First-principles data

- orthorhombic calcium uranium platinum germanide CaUPt$_{2}$Ge$_{2}$ (#44): r²SCAN mean atomic volume 20.0 Å3/atom
- β-dirubidium oxalate: r²SCAN mean atomic volume 16.1 Å3/atom [measured: volume 16.09 Å³/atom (diffraction)]
- monoclinic lanthanum osmium oxide La$_{3}$Os$_{2}$O$_{10}$ (#12): r²SCAN mean atomic volume 13.2 Å3/atom [measured: volume 13.17 Å³/atom (diffraction)]
- chalcopyrite ZnGeSb$_{2}$ (#122): PBEsol mean atomic volume 28.1 Å3/atom
- HfRe (Pm-3m): r²SCAN mean atomic volume 17.4 Å3/atom
- Pb3TiO5 (P21): r2SCANh mean atomic volume 18.0 Å3/atom
- hexagonal intermetallic Ba$_{3}$ZnAl$_{4}$ (#186): r²SCAN mean atomic volume 29.2 Å3/atom
- Pd4Cu3Al2 (I4/mmm): PBEsol mean atomic volume 13.2 Å3/atom
- monoclinic Li$_{2}$In$_{2}$GeS$_{6}$ (#9): r2SCAN+rVV10 mean atomic volume 22.4 Å3/atom [measured: volume 22.29 Å³/atom (296 K, diffraction)]
- triclinic BaSrLaBiO$_{6}$ (#2): HSE06 mean atomic volume 16.4 Å3/atom
- Mg2SnSiN4 (I-42m): r²SCAN mean atomic volume 12.1 Å3/atom
- B1 yttrium(III) nitride: r²SCAN mean atomic volume 14.7 Å3/atom [measured: volume 14.65 Å³/atom (diffraction)]
- monoclinic GeSi$_{2}$O$_{6}$ (#15): HSE06 mean atomic volume 14.9 Å3/atom
- tetragonal ordered Mg$_{0.5}$Zn$_{0.5}$Se (#115): r²SCAN mean atomic volume 24.5 Å3/atom
- tetragonal La$_{4}$SbTe$_{2}$ (#122): PBEsol mean atomic volume 30.7 Å3/atom
- Sc3Ti2N4 (C2/m): r²SCAN mean atomic volume 11.9 Å3/atom
- rhombohedral Sc$_{4}$CP$_{2}$ (#166): r²SCAN mean atomic volume 18.6 Å3/atom
- orthorhombic calcium germanide CaGe (#63): r²SCAN mean atomic volume 24.6 Å3/atom
- Fe13Ir3 (Pm-3m): r²SCAN mean atomic volume 12.4 Å3/atom
- trigonal DyTiSbO$_{6}$ (#149): r2SCAN0 mean atomic volume 12.2 Å3/atom
- orthorhombic dysprosium zirconium sulfide Dy$_{2}$ZrS$_{5}$ (#62): HSE06 mean atomic volume 20.1 Å3/atom
- tetragonal intermetallic CaSc$_{2}$Pt$_{3}$ (#123): r²SCAN mean atomic volume 18.8 Å3/atom
- hexagonal zinc scandium nitride ZnSc$_{3}$N$_{2}$ (#194): r²SCAN mean atomic volume 14.3 Å3/atom
- BaAgBiSe3 (Cmcm): r2SCAN+rVV10 mean atomic volume 27.5 Å3/atom